Calculated properties

compound	space group	case	theory	remark	result	experiment
Mg$_{2}$SrN$_{2}$	P-3m1, trigonal	+0.8% [11-20] uniaxial strain	PBEsol	-	lowest optical phonon frequency at Γ (imaginary shown as negative) 134.5 cm⁻¹; lattice thermal conductivity (κ$_{xx}$ + κ$_{yy}$ + κ$_{zz}$)/3 at 300 K 9.402 W/(m·K); lattice thermal conductivity perpendicular to the c axis at 300 K 10.57 W/(m·K); lattice thermal conductivity parallel to c (300 K) 7.074 W/(m·K); isotopically pure lattice thermal conductivity κ$_{pure}$ at 300 K, averaged over x, y and z 9.536 W/(m·K)	-
LaNbSe4	C2/c	-	SevenNet-0 (machine-learned potential)	-	Hill shear modulus 13.38 GPa; VRH Young's modulus 36.65 GPa; Poisson's ratio (Voigt–Reuss–Hill average) 0.370; longitudinal sound velocity v$_{l}$ (polycrystalline) 3.420 km/s; aggregate shear-wave velocity V$_{S}$ 1.554 km/s; θ$_{D}$^el 173.1 K	-
chalcopyrite-type LiPN$_{2}$	-	-	PBEsol	-	volume per atom 9.3 A^3/atom	volume 9.31 Å³/atom (diffraction)
rock-salt CsF	Fm-3m	-3% biaxial strain in the (001) plane, other dimensions held	HSE06@PBE	-	theoretical band gap 7.55 eV	unstrained CsF (Fm-3m): band gap 9.9 eV
NbGa3	I4/mmm	-	r2SCAN	-	E$_{f}$ -0.35 eV per atom	-
InP	-	-0.75% isotropic strain within the (001) plane	GW (G0W0@LDA)	-	theoretical direct band gap 1.258 eV	unstrained InP (sphalerite, F-43m): band gap 1.35 eV (at Γ)
α-SnTe	-	-	PET-OMAD-S (machine-learned potential)	without LO-TO splitting	highest phonon wavenumber at q = 0 (without LO–TO splitting) 31 cm⁻¹	SnTe (rock salt, Fm-3m): zone-centre TO phonon 3.2 meV (4 K)
Sr2ZnN2	I4/mmm	-	PET-OMat-S (machine-learned potential)	-	volume per atom 19.5 A^3/atom	volume 19.24 Å³/atom (diffraction)
AsBrSr2	R-3m, rhombohedral	-	PET-MAD-S 1.6 (machine-learned potential)	-	E$_{f}$ -1.91 eV per atom	-
3R-CuInO$_{2}$	-	-	PBEsol	-	volume per atom 13.7 A^3/atom	volume 13.60 Å³/atom (diffraction)
cubic CsO$_{4}$Cl	-	-	GW (G0W0@PBE)	-	theoretical band gap 8.66 eV	-
CuRhO2	C2/m	-	PBEsol	-	volume per atom 11.5 A^3/atom	CuRhO2 (R-3m): volume 11.71 Å³/atom (diffraction)
LuTaS$_{2}$	P-6m2, hexagonal	-	r²SCAN+SOC	-	volume per atom 20.9 A^3/atom	-
Sr$_{2}$PI	R-3m, rhombohedral	-	PET-OMAD-S (machine-learned potential)	-	elastic tensor component C$_{44}$ 17.38 GPa; Poisson's ratio (Voigt–Reuss–Hill average) 0.243; longitudinal sound velocity v$_{l}$ (polycrystalline) 3.582 km/s; aggregate shear-wave velocity V$_{S}$ 2.087 km/s; θ$_{D}$^el 214.3 K	-
AlGaN$_{2}$	Pmc2$_{1}$, orthorhombic	-	PET-OMat-S (machine-learned potential)	-	volume per atom 11.2 A^3/atom	-
rock salt CaS	Fm-3m, cubic	-1% [001] uniaxial strain	MACE-MPA-0+D3(BJ) (machine-learned potential)	-	E$_{strained}$ − E$_{unstrained}$ 0.981 meV/atom; uniaxial stress (tension positive) -1.425 GPa	-